{"compound": "MgCd₂ZnS₄", "space_group": "Pm", "system": "(001) biaxial strain, ε = +2.4%", "method": "DFT (PBEsol)", "volume per atom [Å³/atom]": 23}
{"compound": "tetragonal perovskite CsAgF₃", "system": "[110] axis strained uniaxially by +2.25%", "method": "DFT (PBE)", "N(E) within ~0.2 eV of EF [states/eV per atom]": 0.205, "strain energy per atom [meV per atom]": -0.138, "tension-positive uniaxial stress [GPa]": 0.173}
{"compound": "Ge₂SeTe", "space_group": "P4/mmm", "system": "under 1 GPa pressure", "method": "DFT (PBEsol)", "lowest Γ-point phonon frequency excluding acoustic modes (imaginary reported as negative) [cm^-1]": -94.81}
{"compound": "KBiHf2O6", "space_group": "Fm-3m", "method": "DFT (PBE)", "total-energy difference E − E_Amm2 [meV per atom]": 157.9}
{"compound": "Ga₄SeS₃", "space_group": "P3m1", "method": "PBE+D3", "average electron effective mass [m_0]": 0.18}
{"compound": "Hf3TiNb2N6", "space_group": "C2/m", "system": "-3% uniaxial strain along [001]", "method": "DFT (PBE)", "N(E) within ~0.4 eV of EF [states/eV per atom]": 0.365, "strain energy per atom [meV per atom]": 11.71, "tension-positive uniaxial stress [GPa]": -11.32}
{"compound": "Ge4SSeTe2", "space_group": "C2/m", "method": "MACE-MPA-0 (machine-learned potential)", "lowest Γ-point phonon frequency excluding acoustic modes (imaginary reported as negative) [cm^-1]": -80.48}
{"compound": "Ta₂NbSi₆", "space_group": "C222", "system": "(001) biaxial strain, ε = -1%", "method": "r2SCAN meta-GGA", "lattice constant a [Å]": 4.738, "lattice parameter b [Å]": 8.206, "c lattice constant [Å]": 6.585, "mass density [g/cm³]": 8.085, "nearest-neighbor distance averaged over all atoms [Å]": 2.568, "shortest Si–neighbor distance in the first coordination shell [Å]": 2.552}
{"compound": "ZrW₄Ti₃Si₈", "space_group": "Pm", "system": "[100] axis strained uniaxially by -1.5%", "method": "MACE-MPA-0 (machine-learned potential)", "remark": "doubtful: it relaxed to a cell whose proportions differ from the given one's by over 8%", "volume per atom [Å³/atom]": 15}
{"compound": "VFe3N", "space_group": "Pm-3m", "method": "revPBE", "remark": "doubtful", "N(E) within ~0.2 eV of EF [states/eV per atom]": 0.959, "degree of spin polarisation around EF [%]": -26.04, "maximum atom-resolved spin moment [μB]": 1.992}
{"compound": "MgZnO₂", "space_group": "R3̄m", "system": "uniaxially strained by +1% along [112̄0], zero transverse strain", "measured": "MgZnO2 (alloy, P63mc): band gap = 4.5 eV (film)", "method": "DFT (PBEsol)", "calculated minimum direct energy gap [eV]": 2.125}
{"compound": "B2 cobalt aluminide", "system": "under biaxial strain of +1% in the (001) plane, other dimensions fixed", "method": "EAM (force field)", "remark": "without LO-TO splitting", "maximum zone-center phonon frequency (no LO-TO splitting) [cm^-1]": 279}